Computed values

We ran MACE-MPA-0 (machine-learned potential) on θ-TaN (P-6m2) (-1.2% (10-10) biaxial strain) and found that its cell volume per atom is 10.7 Å³ per atom. Measurements on unstrained TaN (P-6m2) find a volume of 10.78 Å³/atom (diffraction).

When Cd7ZnS7Se (R3m) is calculated with Stillinger-Weber (force field), the cell volume per atom is 24.6 Å³ per atom.

When C14H10Br4FeS9 (P-1) (at 4 GPa) is calculated with PET-OMat-S+D3(BJ) (machine-learned potential), the cell volume per atom is 12.9 Å³ per atom. Measurements on C14H10Br4FeS9 (P-1) at ambient pressure find a volume of 16.32 Å³/atom (296 K, diffraction).

When Ca₇As₃O₂ (I4/mmm) is calculated with HISS, the cell volume per atom is 21.8 Å³ per atom.

When EuAuTeF (P4/nmm) is calculated with r²SCAN, the cell volume per atom is 21.9 Å³ per atom.

We ran CHGNet 0.3.0 (machine-learned potential) on Pt8SeS7 (P1) (+0.8% uniaxial strain along [010]) and found that its cell volume per atom is 18.0 Å³ per atom.

We ran rev-vdW-DF2 on HfMoSn₂Se₈ (C2/m) (-1.5% (010) biaxial strain) and found that its cell volume per atom is 24.2 Å³ per atom.

When Cs₂NaInClF₅ (I4mm) is calculated with HSE, the cell volume per atom is 20.5 Å³ per atom.

When Mg₂IrZnO₆ (R3) is calculated with GGA-PBEsol, the cell volume per atom is 10.5 Å³ per atom.

When ScSb₃S₃Te₃ (Pm) is calculated with r2SCAN+D3(BJ), the cell volume per atom is 28.9 Å³ per atom.

When MnSnSb2O8 (Cmmm) is calculated with SevenNet-l3i5 (machine-learned potential) (remark: not the ground state), the cell volume per atom is 12.4 Å³ per atom.

When Ca₄HfPtO₈ (P2/m) (-3% (010) biaxial strain) is calculated with GGA-PBEsol, the cell volume per atom is 12.1 Å³ per atom.

We ran r2SCAN+rVV10 on Zr2Ta2C3 (C2/m) and found that its cell volume per atom is 13.4 Å³ per atom.

We ran LDA on Sr₂Ge₃Se₈ (C2/m) and found that its cell volume per atom is 25.8 Å³ per atom.

We ran r²SCAN on BaSrZrTaO₆ (P4/nmm) and found that its cell volume per atom is 14.0 Å³ per atom.

We ran r²SCAN on ordered Sn₀.₁₈₇₅Ge₀.₇₅Si₀.₀₆₂₅ (R3m) and found that its cell volume per atom is 24.9 Å³ per atom.

We ran GGA-PBEsol on MgCo₄Ga₃ (R-3m) and found that its cell volume per atom is 11.9 Å³ per atom.

We ran r²SCAN on Pb₂CdSnTe₄ (P-1) and found that its cell volume per atom is 32.6 Å³ per atom.

We ran r2SCAN+rVV10 on gamma-GeTe (at p = 4 GPa) and found that its cell volume per atom is 24.6 Å³ per atom. Measurements on GeTe (Fm-3m) at ambient pressure find a volume of 27.16 Å³/atom (diffraction).

When Ca₂AuZn₂Sb₃ (P6₃/mmc) (at p = 0.5 GPa) is calculated with CHGNet 0.3.0 (machine-learned potential) (remark: doubtful: it relaxed to a cell whose proportions differ from the given one's by over 8%), the cell volume per atom is 25.4 Å³ per atom.

We ran GGA-PBEsol on post-aragonite CaCO₃ (at p = 4 GPa) and found that its cell volume per atom is 9.9 Å³ per atom. Measurements on CaCO3 (R-3c) at ambient pressure find a volume of 12.25 Å³/atom (295 K, diffraction).

We ran r²SCAN on Ba₂WAuO₆ (C2/m) and found that its cell volume per atom is 15.2 Å³ per atom.

We ran MACE-MPA-0 (machine-learned potential) on Sn₃Ge₃Se₅Te (P3m1) and found that its cell volume per atom is 26.7 Å³ per atom.

We ran r²SCAN on RuZrNbN2 (R3m) and found that its cell volume per atom is 12.5 Å³ per atom.

We ran r2SCAN+D3(BJ) on C24H18N6 (P-1) and found that its cell volume per atom is 9.7 Å³ per atom. As measured, C24H18N6 (P-1) has a volume of 10.20 Å³/atom (298 K, diffraction).

When AgSn (P4mm) is calculated with LDA, the cell volume per atom is 20.8 Å³ per atom.

We ran r²SCAN on Sc₂PdAl₄Ge₂ (I4/mmm) and found that its cell volume per atom is 17.8 Å³ per atom.

When Ti₄Mn₃Fe (P4/mmm) is calculated with r²SCAN, the cell volume per atom is 12.9 Å³ per atom.

We ran GGA-PBEsol on TaP (Fm-3m) and found that its cell volume per atom is 15.7 Å³ per atom.

We ran r²SCAN on Al6N3P2As (Pmm2) (at 8 GPa) and found that its cell volume per atom is 11.7 Å³ per atom.

We ran PET-OMAD-S+D3(BJ) (machine-learned potential) on C₆H₉N₃S₂ (P2₁) (+3% (001) biaxial strain) and found that its cell volume per atom is 11.5 Å³ per atom.

We ran r²SCAN on MgHgZnSe₃ (P6₃mc) (at p = 6 GPa) and found that its cell volume per atom is 23.9 Å³ per atom.